First-principles data

Formula  Space group  Case  expt.  Method  Remark  Result
orthorhombic ditungsten carbide  -  -  -  PET-MAD-S 1.6 (machine-learned potential)  -  mean atomic volume 12.5 Å³ per atom
CuHg2GaSe2S2  Cm  2 + 2 superlattice  -  DFT-PBEsol  -  formation energy per atom -0.36 eV atom⁻¹
NaPoSeS  I-4m2  1 + 1 superlattice  -  DFT-PBEsol  -  formation energy per atom -0.52 eV atom⁻¹
hexagonal tantalum diboride  -  -  bulk modulus 336.3 GPa (AlB2-type hexagonal, powder, equation of state from high-pressure X-ray diffraction)  DFT-PBEsol  -  K0 319 GPa
BaTaO3  Pm-3m  -  -  rSCAN  doubtful: it includes the strain energy of another functional's geometry  formation energy per atom -3.18 eV atom⁻¹
Ta2W  P4/mmm  -  -  DFT (r2SCAN)  -  near-Fermi-level density of states (DOS, window half-width ≈ 0.4 eV) 0.900 states/eV per atom
Co2Al2Ga  P-3m1  -  -  DFT (LDA)  -  near-Fermi-level density of states (DOS, window half-width ≈ 0.4 eV) 0.732 states/eV per atom
Ga2AlBP3Sb  P3m1  2 + 2 superlattice  -  DFT (r2SCAN)  -  formation energy per atom -0.15 eV atom⁻¹